Compound	Space group	Case	lab value	Theory	Remark	Theoretical minimum vertical band gap [eV]
trigonal Cs2I6Th	P-3m1	-	-	SOGGA	-	3.148
tetragonal BaIn2Te4	P4/nbm	(101) surface, 8.1 Å thick film	-	DFT (r2SCAN)	-	1.472
monoclinic ordered SnS0.2Se0.8	C2/m	(100) surface, 12.1 Å thick film	-	hybrid DFT (HSE06)	doubtful: the cells may differ in a second way, such as a distortion that only some of them made, so their differences needn't come from the stated change	1.206
orthorhombic ordered Mg0.5Cd0.5Te	Pmc21	(110) surface, 11.9 Å thick film	-	HSE12s	-	2.684
CuCdAlS3	Cm	-	-	BEEF-vdW	-	0.847
monoclinic Mo2S10Sn2W	Cm	-	-	HSE06+D3	-	0.977
orthorhombic CaP2SrZn	Cmc21	(010) surface, 8.0 Å thick film	-	DFT (LDA)	-	0.584
Nb2Sn3S6Se4	Cm	-	-	HISS	-	0.704
monoclinic S6TiZr2	C2/m	2D form, N = 2 layers	-	HSE06+D3	-	1.546
monoclinic NbO2	P21/c	-	-	hybrid DFT (HSE06)	-	1.589
gray As	R-3m	2D form, number of layers: 1	bulk As (Cmce): band gap 0.29 eV (quoted from a scanning tunnelling study)	evGW0@r²SCAN	-	3.745
Sr3In2As4	C2/m	(010) surface, 8.7 Å film	-	HSE12s	-	1.034
monoclinic CoPS	P21/c	(010) surface, 8.0 Å thick film	-	hybrid DFT (HSE06)	-	0.816
monoclinic Rb2Te5	C2/m	(001) surface, 10.2 Å thick film	-	HSE12	-	1.493
tetragonal ordered In0.8Ga0.2As	I-4	(100) surface, 14.2 Å thick film	In0.8Ga0.2As (alloy, zinc blende, F-43m): band gap 0.51 eV (film, 300 K, photoluminescence)	HISS	-	1.478
CdHgTe2	P3m1	(11-20) surface, 9.2 Å film	-	hybrid DFT (HSE06)	-	1.848
monoclinic O8Pd3Zn2	C2/m	(100) surface, 9.4 Å thick film	-	DFT-PBEsol	-	1.431
rhombohedral AuK5P2	R-3m	-	-	hybrid DFT (HSE06)	-	2.046
SrPb2O2Cl2	C2/m	-	-	DFT (r2SCAN)	-	2.907
Sr2GeN2	Cmce	(110) surface, 9.7 Å film	-	DFT-PBEsol	-	0.506
AgAlS2	Pna21	-	AgAlS2 (I-42d): band gap 3.13 eV (single crystal, room-temperature gap)	mBEEF	-	2.926
tetragonal Ba2HfSe4	I4/mmm	(100) surface, 10.2 Å thick film	-	hybrid DFT (HSE06)	-	2.213
monoclinic MgO3Zn2	Cc	(010) surface, 14.5 Å thick film	MgO3Zn2 (alloy, P63mc): band gap 3.99 eV (film, optical transmission)	DFT-PBEsol	-	1.615
orthorhombic ordered Mg0.5Zn0.5O	Pna21	(100) surface, 5.7 Å thick film	Mg0.5Zn0.5O (alloy, P63mc): band gap 4.5 eV (film)	hybrid DFT (HSE06)	-	3.845
NaPbIrH6	F-43m	(110) surface, 5.2 Å film	-	hybrid DFT (HSE06)	-	2.950
monoclinic BrF2HgRb	P21/m	(110) surface, 7.8 Å thick film	-	DFT-PBEsol	-	2.622
trigonal CdS3Zn2	P31m	(10-10) surface, 17.5 Å thick film	-	SG4	-	1.877
tetragonal Ba2OP2Sr2	I4/mmm	(100) surface, 9.6 Å thick film	-	DFT (LDA)	-	0.696
rhombohedral PSr2	R-3m	(11-20) surface, 8.9 Å thick film	-	hybrid DFT (HSE06)	doubtful: the gap is so narrow that the bands may be crossed or inverted	0.409
Sr4CaS5	I4/mmm	(100) surface, 8.4 Å film	-	mBEEF	-	2.706
tetragonal AgAl2CuSe4	I-42m	-	-	hybrid DFT (HSE06)	-	1.761
monoclinic ordered LiBr0.5I0.5	Cm	(010) surface, 4.3 Å thick film	-	HISS	-	6.214